Simulation summary

We ran PBEsol on orthorhombic ordered Sc0.625In0.375N (Pmmm) (remark: doubtful) and found that its hole mass (harmonic mean over directions) is 0.478 m_e. When TeSe3O (P1) (+2% biaxial strain in the (010) plane, other dimensions held) is calculated with r2SCAN+D3(BJ)-ATM, the energy relative to the unstrained cell is 1.561 meV/atom and the mean in-plane stress, positive in tension is 0.439 GPa. When tetragonal CuInGeO4 (I-4) is calculated with r2SCAN, the volume is 14.6 Å³/atom. When monoclinic sulphuric acid (H2SO4) (C2/c) (external pressure of 1.5 GPa) is calculated with r2SCAN+D3(BJ) (remark: doubtful), the volume is 9.8 Å³/atom. In the lab, H2SO4 (C2/c) at ambient pressure shows a volume of 11.15 Å³/atom (diffraction). When Y2HfTi3Ir4 (C222) is calculated with PET-OMat-S (machine-learned potential), the volume is 20.0 Å³/atom. When orthorhombic titanium(IV) oxide (TiO2) (Pna21) (under uniaxial strain of +2% in the [010] direction, other dimensions fixed) is calculated with HISS, the calculated band gap is 5.64 eV. In the lab, unstrained TiO2 (anatase, I41/amd) shows a band gap of 3.2 eV (bulk value). We ran DD-RSH-CAM on orthorhombic MgSc2O4 (Imma) and found that its calculated band gap is 7.93 eV. We ran PBEsol on tetragonal Ba2Cu2CoO2Se2 (I4/mmm) and found that its density is 6.856 g/cm³, its mean distance to the nearest neighbour is 2.350 Å, its lattice constant a is 3.931 Å, its lattice constant c is 20.40 Å and its mean distance from the Cu site to its 8 nearest neighbours is 2.619 Å. When rhombohedral ordered MgSe0.5Te0.5 (R-3m) (under uniaxial strain of +1% in the [1-100] direction, other dimensions fixed) is calculated with LAK, the energy relative to the unstrained cell is 0.760 meV/atom and the uniaxial stress, positive in tension is 1.036 GPa. We ran HSE06+BSE on cubic ordered RbCd0.5Zn0.5F3 (Fm-3m) and found that its binding energy of the lowest direct exciton is 1.238 eV and its refractive index at 589 nm with excitons is 1.573. When trigonal ordered Ga0.5Al0.5As (P3m1) is calculated with PBEsol, the elastic constant C33 is 150.2 GPa, the elastic constant C44 is 32.26 GPa, the Poisson's ratio (Hill average) is 0.262, the Vickers hardness (empirical estimate) is 6.043 GPa, the longitudinal speed of sound in a polycrystal is 5.261 km/s and the transverse speed of sound in a polycrystal is 2.987 km/s. When trigonal dilithium hexafluorozirconate is calculated with r2SCAN, the formation energy is -3.73 eV/atom. We ran PBEsol on rhombohedral Ca2Rh3Ni (R-3m) (uniaxially strained by -2% along [1-100]) and found that its density of states within about 0.2 eV of the Fermi level is 0.897 states/eV per atom, its energy relative to the unstrained cell is 3.320 meV/atom and its uniaxial stress, positive in tension is -3.250 GPa. We ran vdW-DF-cx on orthorhombic MgFe2O3 (Immm) (remark: doubtful: it includes the strain energy of another functional's geometry) and found that its formation energy is -1.62 eV/atom. We ran PBEsol on In4AlP4Bi (Imm2) and found that its formation energy is -0.17 eV/atom. We ran r2SCAN on orthorhombic ordered Mg0.5Zn1.5Cu (Cmmm) and found that its lattice constant a is 4.992 Å, its lattice constant b is 8.631 Å, its lattice constant c is 4.101 Å, its density is 6.531 g/cm³, its mean distance to the nearest neighbour is 2.561 Å and its mean distance from Cu to its 6 nearest neighbours is 2.506 Å.